Computed values

| Crystal | Space group | Case | Method | Remark | Result | experiment |
|---|---|---|---|---|---|---|
| Ni$_6$WTa | No. 187 | -2.4% isotropic strain within the (0001) plane | LAK | - | density of states within about 0.2 eV of the Fermi level 0.400 states/eV per atom | - |
| Ba$_4$Sb$_3$ | No. 220 | - | PBEsol | without LO-TO splitting | top optical phonon 103 cm⁻¹ | - |
| NiCoRuSi$_6$ | No. 156 | -2% strain applied along the [1$\bar{1}$00] axis | SevenNet-l3i5 (machine-learned potential) | - | energy relative to the unstrained cell 0.818 meV/atom; uniaxial stress, positive in tension -1.015 GPa | - |
| β-Si3N4 | P63/m | at 9 GPa | PET-OMat-S (machine-learned potential) | - | volume 10.2 Å³ per atom | Si3N4 (P63/m) at ambient pressure: volume = 10.42 Å³/atom (diffraction) |
| TaMoRe2 | P2/m | - | PET-MAD-S 1.6 (machine-learned potential) | - | energy of formation -0.10 eV per atom | - |
| MoNbSe$_2$Te$_2$ | - | 2D sheet | PET-OMAD-S (machine-learned potential) | - | energy of formation -0.50 eV per atom | - |
| cubic perovskite ZrPbO$_3$ | - | - | MS2 | - | calculated band gap 2.40 eV | - |
| ordered Zr$_{0.5}$Ti$_{0.5}$O$_2$ | No. 119 | +2% biaxial (001) strain at constant perpendicular cell length | rigid-ion Morse (force field) | - | energy relative to the unstrained cell 15.79 meV/atom; mean in-plane stress, positive in tension 9.227 GPa | - |